Computed values

Ta4CoSi [I422, No. 97] by DFT-PBEsol => K0 233 GPa
Cu3Ta2O8 [P-1, No. 2] by DFT-r2SCAN (remark: not the ground state) => K0 126 GPa
YNiAlGa [Cmc2_1, No. 36] by HISS => K0 101 GPa
La2PtSn2 [C2/m, No. 12] by DFT-PBEsol => K0 79 GPa
PbSn3Te4 [Cmmm] by SG4 => K0 48 GPa
CaAgF3 [R3c, No. 161] by SevenNet-l3i5 (machine-learned potential) => K0 57 GPa
Ta4Mn5NbNi2 [C2/m] by PET-OMat-S (machine-learned potential) => K0 211 GPa
Li2CdCoN2 [Cm, No. 8] by SevenNet-l3i5 (machine-learned potential) => K0 70 GPa
C40 TaSi2 [P6_422, No. 181] by HSEsol => K0 210 GPa; vs experiment: bulk modulus = 192.5 GPa (295 K, resonant ultrasound spectroscopy)
Cs3RbTeSSe4 [Cm, No. 8] by MACE-MPA-0 (machine-learned potential) => K0 11 GPa
ZrTiAs [I4/mmm, No. 139] by DFT-PBEsol => K0 149 GPa
FeCoRh2As4 [Cc, No. 9] by PET-OMat-S (machine-learned potential) => K0 150 GPa